Computed values

In the lab, RbPb2IBr4 (alloy, tetragonal layered, RbPb2Br5 type, I4/mcm) shows an optical gap of 2.94 eV (optical absorption spectroscopy). We ran G0W0@r2SCAN on tetragonal RbPb2IBr4 (I4/mcm, no. 140) (against: water) and found that its computed electronic energy gap Eg in the G0W0 approximation is 4.11 eV.
When Bi12GeO20 (I23) is measured, the band gap is 3.2 eV. We ran G0W0@r2SCAN on cubic Bi12GeO20 (I23, no. 197) and found that its computed electronic energy gap Eg in the G0W0 approximation is 3.82 eV.
We ran G0W0@r2SCAN on Ba2(PO4)I (I4/mcm) and found that its computed electronic energy gap Eg in the G0W0 approximation is 5.67 eV.
When tetragonal Sr2AlO3F (P4/nmm, no. 129) is calculated with G0W0@r2SCAN, the computed electronic energy gap Eg in the G0W0 approximation is 6.25 eV.
We ran G0W0@r2SCAN on triclinic LiBa2Mg2Al5N8 (P-1, no. 2) and found that its computed electronic energy gap Eg in the G0W0 approximation is 4.03 eV.
We ran G0W0@r2SCAN on Ba2CaBeO4 (P21/c) and found that its computed electronic energy gap Eg in the G0W0 approximation is 5.15 eV.
We ran G0W0@r2SCAN on tetragonal Li8Zn4GaGe2VS16 (P-42m, no. 111) and found that its computed electronic energy gap Eg in the G0W0 approximation is 3.31 eV.
When trigonal InAlTeO6 (P-31c, no. 163) is calculated with G0W0@r2SCAN, the computed electronic energy gap Eg in the G0W0 approximation is 4.77 eV.